Calculated properties

AgLi2InF6 (space group R3) by DFT-PBEsol → volume 12.1 Å^3/atom
Pt2SnS3Se3 (space group P3m1), under biaxial strain of -1.6% in the (0001) plane by PET-OMat-S+D3(BJ) (machine-learned potential) (remark: doubtful: it relaxed to a cell whose proportions differ from the given one's by over 8%) → volume 19.9 Å^3/atom
CSi7 (space group P-4m2) by DFT-PBEsol → volume 17.3 Å^3/atom
In3Co2Ni6Pd (space group P3m1) by PET-OMat-S (machine-learned potential) → volume 13.5 Å^3/atom
Pb4Ge7C5 (space group Pm) by PET-OMat-S (machine-learned potential) → volume 20.3 Å^3/atom
Ga8TeSe4S3 (space group P3m1), under biaxial strain of -0.8% in the (0001) plane by r²SCAN+D3(BJ) → volume 23.7 Å^3/atom
PbSn2ZnTe4 (space group P4mm) by DFT-PBEsol → volume 29.8 Å^3/atom
PtZn2O4 (space group Cmmm) by DFT-r2SCAN → volume 11.4 Å^3/atom
CdGeBr4 (space group C2/m) by r²SCAN+rVV10 → volume 29.1 Å^3/atom
Zn2IrMgO6 (space group R3), at 5 GPa by MACE-MPA-0 (machine-learned potential) → volume 10.5 Å^3/atom
Ga6FeGe2 (space group P-62m) by DFT-PBEsol → volume 16.3 Å^3/atom
C9Fe3O9Te2 (space group P-1), at 1.5 GPa by r²SCAN+rVV10+SOC → volume 14.8 Å^3/atom [lab value: C9Fe3O9Te2 (P-1) at ambient pressure: volume 17.23 Å³/atom (diffraction)]
Mn2B (space group I4/mcm) by DFT-PBEsol → volume 8.5 Å^3/atom [lab value: volume 9.29 Å³/atom (diffraction)]
AgS2TaO7 (space group Cmcm), under biaxial strain of +0.8% in the (100) plane by PET-OMat-S+D3(BJ) (machine-learned potential) → volume 14.0 Å^3/atom
Bi3SbV4O16 (space group P2), under biaxial strain of -1.6% in the (100) plane by DFT-r2SCAN → volume 13.0 Å^3/atom
SnCa4GeS6 (space group C2/m) by DFT (LDA) → volume 21.8 Å^3/atom
MgSrO4 (space group C2), under biaxial strain of +0.5% in the (100) plane by MACE-MPA-0 (machine-learned potential) → volume 12.8 Å^3/atom
Zn2Hg2SSe3 (space group P3m1), +2.4% biaxial strain in the (0001) plane by DFT-r2SCAN → volume 26.0 Å^3/atom
Sn2Hg2SeTe3 (space group C2/m) by MACE-MPA-0 (machine-learned potential) → volume 29.7 Å^3/atom
C3H3BrN2S3 (space group P21/m) by DFT (LDA) → volume 14.7 Å^3/atom
Co3Al2Se6 (space group R3) by DFT-PBEsol → volume 21.0 Å^3/atom
Ta4Nb2Zr2SiGe3 (space group I4mm), +1.6% [001] uniaxial strain by DFT-r2SCAN → volume 17.9 Å^3/atom
Ga2Y6O (space group Fm-3m) by TM → volume 23.4 Å^3/atom
Ta2Mo3C2N3 (space group P3m1) by MACE-MPA-0 (machine-learned potential) → volume 10.6 Å^3/atom
SnGeSTe (space group Pm), -1.5% uniaxial strain along [010] by rev-vdW-DF2 → volume 26.4 Å^3/atom
Hg4BeSe3S2 (space group Imm2), at 2 GPa by DFT-r2SCAN → volume 24.6 Å^3/atom
Al2Ni9Si (space group P4/mmm), at 6 GPa by MACE-MPA-0 (machine-learned potential) → volume 10.8 Å^3/atom
MgSb2O6 (space group P-421m) by SCAN → volume 11.5 Å^3/atom [lab value: MgSb2O6 (P42/mnm): volume 10.97 Å³/atom (diffraction)]
Al2MoNb3C2 (space group P3m1) by DFT-PBEsol → volume 14.0 Å^3/atom
Al8As3Sb5 (space group R3m) by DFT-PBEsol → volume 26.9 Å^3/atom
CuAlSSe (space group C2/m) by DFT-HSE06 → volume 18.3 Å^3/atom
Bi3Al7As2Sb2 (space group R3m) by DFT-PBEsol → volume 28.5 Å^3/atom